Calculated properties

Formula & Space group & Case & Theory & Remark & Result & measured \\
\hline
Co$_{7}$LuCa$_{2}$P$_{3}$ & I$\bar{4}$m2, no. 119 & - & PBEsol & - & incompressibility 144 GPa & - \\
ZnPbTe$_{2}$ & R3m, no. 160 & +1% (0001) biaxial strain & r2SCAN+D3(BJ) & - & effective mass of electrons 0.18 m0 & - \\
MnFePtNi & Pmmm & - & LDA & - & density of states within about 0.4 eV of the Fermi energy 1.085 states/eV per atom; max. atomic spin moment m$_{s}$ 2.885 μ_B & - \\
CsH & Pm-3m & - & vdW-DF-C09 & - & hole effective mass (harmonic mean over directions) 0.422 m0 & - \\
HfO2 & Pca21 & - & HSE06 & - & cell volume per atom 11.1 Å^3/atom & HfO2 (P21/c): volume = 11.53 Å³/atom (diffraction) \\
C$_{6}$H$_{9}$FO$_{4}$ & P2$_{1}$2$_{1}$2$_{1}$, no. 19 & - & PET-MAD-S 1.6+D3(BJ) (machine-learned potential) & without LO-TO splitting & highest phonon wavenumber at q = 0 (without LO–TO splitting) 3434 1/cm & - \\
Ca2Ni2O5 & P4/mmm & - & AM05 & - & density of states within about 0.2 eV of the Fermi energy 0.742 states/eV per atom & - \\
RhSrBaSi & R3m, no. 160 & - & LDA & doubtful & mean carrier speed at the Fermi energy 2.756 10⁵ m/s & - \\
Sc$_{2}$O$_{3}$ & Pbca, no. 61 & - & DD-RSH-CAM & - & calculated direct band gap 7.391 eV & Sc2O3 (cubic, Ia-3): band gap = 6.0 eV \\
SnIrTe$_{4}$ & C2/m, no. 12 & - & HISS & - & density of states within about 0.4 eV of the Fermi energy 0.362 states/eV per atom & - \\
SnGa$_{3}$Cu$_{2}$ & Cmmm, no. 65 & - & r2SCAN & - & E$_{form}$ 0.19 eV per atom & - \\
NbW3S7Se & P3m1 & at 1 GPa & rev-vdW-DF2 & - & relative change in volume ΔV/V$_{0}$ -2.053 % & - \\
CoNi2Pd3 & R32 & - & OFR2 & - & density of states within about 0.2 eV of the Fermi energy 1.368 states/eV per atom; spin polarization ratio near the Fermi energy -78.39 %; max. atomic spin moment m$_{s}$ 2.068 μ_B & - \\
Ni$_{3}$CoHf$_{4}$Si$_{4}$ & Pmm2, no. 25 & - & PBEsol & - & density of states within about 0.4 eV of the Fermi energy 0.538 states/eV per atom & - \\
ordered Mg$_{0.25}$Zn$_{0.75}$Se & Cm, no. 8 & - & r2SCAN & - & effective mass of electrons 0.15 m0 & - \\
AlFe$_{6}$Si & P4/mmm, no. 123 & - & r2SCAN-L & - & E$_{form}$ -0.21 eV per atom & - \\
RbF$_{5}$ & I4$_{1}$/amd, no. 141 & - & r2SCAN+D3(BJ) & doubtful: it includes the strain energy of another functional's geometry & E$_{form}$ -0.99 eV per atom & - \\
GaB$_{3}$N$_{3}$As & P3m1, no. 156 & - & GFN1-xTB (tight binding) & - & incompressibility 185 GPa & - \\
UAs$_{2}$ & Pnma, no. 62 & - & PBEsol & - & E$_{form}$ -0.52 eV per atom & UAs2 (P4/nmm): formation enthalpy = -251 kJ/mol, or -0.8671 eV/atom (298 K) \\
Au$_{2}$Sc$_{3}$Mg & P4/mmm, no. 123 & - & PET-OMat-S (machine-learned potential) & - & incompressibility 69 GPa & - \\
Sc$_{3}$BiO$_{6}$ & R$\bar{3}$, no. 148 & - & LDA & - & energy at which optical absorption first reaches 10 per micrometre 3.773 eV; 589 nm reflectivity 18.02 %; real refractive index (589 nm) 2.475; imaginary part of the refractive index at 589 nm 0.000; real refractive index (193 nm) 2.113; imaginary part of the refractive index at 193 nm 1.584 & - \\
Cd8SeS3Te4 & Pm & at 2 GPa & HSE06 & - & cell volume per atom 29.5 Å^3/atom & - \\
MgPb$_{4}$S$_{2}$Se$_{3}$ & R$\bar{3}$m, no. 166 & - & AM05+U & - & hole effective mass (harmonic mean over directions) 0.131 m0 & - \\
Hf2NiCu3AlGa & P3m1 & at 5 GPa & PBEsol & - & cell volume per atom 14.2 Å^3/atom & - \\
Sc$_{5}$Ge$_{3}$ & P6$_{3}$/mcm, no. 193 & +2.4% strain applied along the [1$\bar{1}$00] axis & r2SCAN & - & calculated energy band gap 0.00 eV & - \\
NiMn$_{4}$ & I4/m, no. 87 & - & SevenNet-l3i5 (machine-learned potential) & - & min. optical phonon freq. at Γ (imag. as negative) 173.7 1/cm & - \\
Tl$_{2}$Te$_{5}$ & C2/m, no. 12 & - & mTASK & - & density of states within about 0.2 eV of the Fermi energy 0.259 states/eV per atom & - \\
Cd3Y4Fe2 & P2/m & - & r2SCAN & - & magnetic moment 0.37 μ_B/atom & - \\
TiNbN & P4/nmm, no. 129 & - & MACE-MPA-0 (machine-learned potential) & - & cell volume per atom 12.9 Å^3/atom & - \\
ScPt5As & P4/mmm & on the lattice of ScPt5P & PBEsol & - & density of states within about 0.2 eV of the Fermi energy 0.194 states/eV per atom; polycrystalline shear modulus in the Voigt-Reuss-Hill approximation 98.75 GPa; Young's modulus (Voigt–Reuss–Hill average) 263.7 GPa; C11 375.3 GPa; C12 216.8 GPa; C13 210.3 GPa & - \\
SnGa$_{2}$Ir$_{2}$ & P$\bar{3}$m1, no. 164 & - & r2SCAN & - & C33 267.5 GPa; C44 36.63 GPa; polycrystalline Poisson's ratio ν (Hill average) 0.370; speed of sound (longitudinal, polycrystalline) 4.328 km/s; speed of sound (shear waves, polycrystal) 1.963 km/s; Θ$_{D}$ (elastic) 255.1 K & - \\
CuZn$_{7}$O$_{8}$ & P4/mmm, no. 123 & -2% (110) biaxial strain & r2SCAN & - & length of lattice vector a 4.276 Å; c-axis length 8.296 Å; ρ$_{calc}$ 7.112 g/cm³; nearest-neighbor distance averaged over all atoms 2.067 Å; minimum first-shell distance around Cu 2.047 Å; distance from copper to the furthest atom in its first coordination sphere 2.138 Å & - \\